First-principles data

* Ta3Fe8Ga [#156]: r²SCAN mean atomic volume 13 Å^3/atom
* Th5Pb3 [#193]: r²SCAN mean atomic volume 32 Å^3/atom
* Cd8Te7S [F-43m]: r²SCAN mean atomic volume 34 Å^3/atom
* C2SO4F4 [#14]: r2SCAN+rVV10 mean atomic volume 13 Å^3/atom [observed: volume 13.80 Å³/atom (150 K, diffraction)]
* LiGe3AsTe5 [#160]: r2SCAN+rVV10 mean atomic volume 26 Å^3/atom
* ZrTa3N6 [P21/m]: r²SCAN mean atomic volume 11 Å^3/atom
* LuSc2N3 [#164]: HSE06 mean atomic volume 12 Å^3/atom
* In15AlSb16 [#8]: r2SCAN+rVV10 mean atomic volume 34 Å^3/atom
* Al15Sn8NbO32 [P1]: r²SCAN mean atomic volume 14 Å^3/atom
* half-Heusler TiPdSn: r²SCAN mean atomic volume 20 Å^3/atom
* Sr3In4Al2 [#8]: r²SCAN mean atomic volume 28 Å^3/atom
* Ba2Ca2As2O [#139]: r2SCAN+rVV10 mean atomic volume 27 Å^3/atom